DFT results

MoRh2 (space group #62), (100) face, 4.7 Å film by r2SCAN => vacuum work function 4.74 eV
tetragonal diplatinum silicide, point defect Ag_Si, 1 in 8 by r2SCAN+SOC (remark: doubtful) => substitutional energy 3.14 eV
D019 MoCo3 (space group #194) by WC (remark: doubtful: it includes the strain energy of another functional's geometry) => formation energy from the elements -0.10 eV atom⁻¹ [lab value: formation enthalpy = -21.2 kJ/mol, or -0.05493 eV/atom (298 K, solid-electrolyte emf data)]
Co2FeNi (space group #25) by r2SCAN (remark: doubtful: this method may have relaxed the cell to another structure than the given one) => average DOS within approximately ±0.4 eV of the Fermi level 0.811 states/eV per atom, electron spin polarization in an energy window around EF -67.91 %, maximum local spin moment 2.996 Bohr magnetons
AlSiP3 (space group Pnma), (100) surface, 8.8 Å film by r2SCAN (remark: doubtful: the cells may differ in a second way, such as a distortion that only some of them made, so their differences needn't come from the stated change) => computed band gap 0.74 eV
Au2AlGaGe2Se8 (space group #5) by PET-MAD-S 1.6 (machine-learned potential) => bulk elastic modulus 40 GPa
SrCa3Pd2Ni2As8 (space group #8) by LDA (remark: doubtful: it includes the strain energy of another functional's geometry) => excess enthalpy over a mechanical mixture of Amm2 Sr2PdNiAs4 and Amm2 Ca2PdNiAs4 7.082 meV atom⁻¹
ScGeSb3Te7 (space group #156), point defect Zn_Sb (site 3 of 3), 1 in 9 by r2SCAN+rVV10 (remark: doubtful: the moment doesn't fit the electron count, so bands are partly filled on this k-mesh) => net spin magnetisation per cell 0.556 Bohr magnetons, maximum local spin moment 0.100 Bohr magnetons
Ni4Cu3Al (space group I4/mmm), (100) surface, 3.6 Å film by r2SCAN => average DOS within approximately ±0.2 eV of the Fermi level 0.942 states/eV per atom
TiGeO4, (100) film, about 9 Å thick (on the ordered crystal's own axes), with Hf for the outermost Ti by PBEsol => computed Eg^dir 2.785 eV
SrMgZn2 (space group #166) by LDA (remark: without LO-TO splitting) => top zone-centre optical mode 311 cm-1
Hf3Fe2Cu (space group #123), point defect Cu_Fe^{×}, 24-atom cell, from the pure elements by r2SCAN (remark: doubtful: the cells may be in different spin or electronic states, so their differences needn't come from the stated change) => E_form -0.23 eV
tungsten digermanide (space group #139), (101) face, 12.3 Å film by HSE06 (remark: doubtful: it includes the strain energy of another functional's geometry) => γ_surf 1.73 J/m2
ZrTaCSn (space group #164) by r2SCAN => average volume per atom 16.8 Å³/atom
AsP (space group R-3m), sheet, 2 layers by HSEsol (remark: doubtful: this k-mesh is coarse for a metal) => CBM depth below vacuum 4.37 eV
kesterite Cu2ZnGeS4 (space group I-4), Mn substituting for Zn, 1 in 5 by PBEsol => net spin magnetisation per cell 5 Bohr magnetons, maximum local spin moment 3.938 Bohr magnetons